When BeAl2O4 (Pnma) is measured, the volume is 8.14 Å³/atom (diffraction). We ran PBE0 on chrysoberyl (BeAl<sub>2</sub>O<sub>4</sub>) and found that its atomic volume is 8.1 Å³ per atom.
In the lab, Cr2(SO4)3 (R-3) shows a volume of 12.30 Å³/atom (diffraction). When Cr<sub>2</sub>(SO<sub>4</sub>)<sub>3</sub> [R-3, rhombohedral] is calculated with r²SCAN+D4, the atomic volume is 12.2 Å³ per atom.
We ran PBE+D3 on tetragonal AuBr<sub>3</sub>Cs perovskite and found that its atomic volume is 34.1 Å³ per atom.
In the lab, SiSe2 (Ibam) shows a volume of 28.25 Å³/atom (diffraction). When orthorhombic SiSe2 [Ibam] is calculated with optB86b-vdW, the atomic volume is 27.7 Å³ per atom.
In the lab, K2ZnSn2Se6 (P4/ncc) shows a volume of 29.55 Å³/atom (293 K, diffraction). When potassium zinc tin selenide (K<sub>2</sub>ZnSn<sub>2</sub>Se<sub>6</sub>) [P4/ncc, tetragonal] is calculated with LAK, the atomic volume is 31.5 Å³ per atom.
In the lab, Ba2HgS5 (Pnma) shows a volume of 27.67 Å³/atom (293 K, diffraction). When barium mercury sulfide (Ba<sub>2</sub>HgS<sub>5</sub>) [Pnma, orthorhombic] is calculated with r²SCAN0, the atomic volume is 28.0 Å³ per atom.
When Na2O2 (P-62m) is measured, the volume is 12.40 Å³/atom (diffraction). We ran BEEF-vdW on sodium oxide (Na<sub>2</sub>O<sub>2</sub>) [P-62m, hexagonal] and found that its atomic volume is 13.0 Å³ per atom.
Experimentally, NiTiO3 (R-3) has a volume of 10.11 Å³/atom (diffraction). When ilmenite NiTiO3 [R-3] is calculated with r²SCAN+D4, the atomic volume is 9.9 Å³ per atom.